DFT results

Calculations on B4C in Cm, No. 8 with PBEsol yield an a-axis length of 8.742 angstrom, a lattice parameter b of 5.580 angstrom, a unit-cell edge length c of 5.027 angstrom and an angle between the a and c axes of 118.74 deg.
With r2SCAN+rVV10, we obtain for danburite (CaSi2B2O8) a mean atomic volume of 10.4 Å^3/atom. In experiments on it, the volume is 10.46 Å³/atom (diffraction).
Calculations on sphalerite (ZnS) with PBEsol (remark: without LO-TO splitting) yield an ω_max(Γ) of 279 cm^-1. As measured, ZnS (F-43m) has a highest zone-centre phonon of 278 cm⁻¹ (at 16 K, by Raman scattering).
Calculations on ZrS3 (zirconium sulfide) in P2_1/m, No. 11 with RPBE (remark: without LO-TO splitting) yield an ω_max(Γ) of 526 cm^-1. Experimentally, it has a highest zone-centre phonon of 525 cm⁻¹ (Raman).
Calculations on Cu6Sn5 intermetallic in C2/c, No. 15 with vdW-DF3-opt2 yield an E_form of -0.03 eV/atom. As measured, it has a formation enthalpy of -77.4 kJ/mol (η', 298 K).
Calculations on fluorite-type TbO2 (explicit 4f valence electrons) with PBEsol yield a calculated band gap Eg of 0.72 eV. In the lab, TbO2 (Fm-3m) shows an optical gap of 2.0 eV (for charge transfer from O 2p to Tb 4f, at an unstated temperature, by diffuse reflectance).
With PBE, we obtain for CuAl2O4 in Fd-3m an E_form of -2.23 eV/atom. In experiments on it, the formation enthalpy is -1823 kJ/mol (298 K).
With LAK, we obtain for rutile-type CoF2 a spin moment at the Co site of 2.63 Bohr magnetons. In experiments on it, the ordered moment is 2.57 μB (for Co, at a low temperature).
Calculations on huntite-type GdFe3B4O12 with PBE0 yield an elastic stiffness constant C33 of 217 GPa, an elastic stiffness constant C44 of 51.3 GPa and an elastic stiffness constant C66 of 75.7 GPa.
Calculations on CsCl-type AgMg with revPBE yield an a-axis length of 3.370 angstrom. Measurements on it find a = 3.28 Å (diffraction).
Calculations on L21 GaVNi2 with revPBE+D3 yield an a-axis length of 5.702 angstrom. Experiment gives GaVNi2 (Fm-3m) a = 5.806 Å (diffraction).
With B3LYP, we obtain for orthorhombic AlGdO3 a static εr of 19.8. Experimentally, it has a static permittivity of 18.4 (ceramic, at 10 GHz).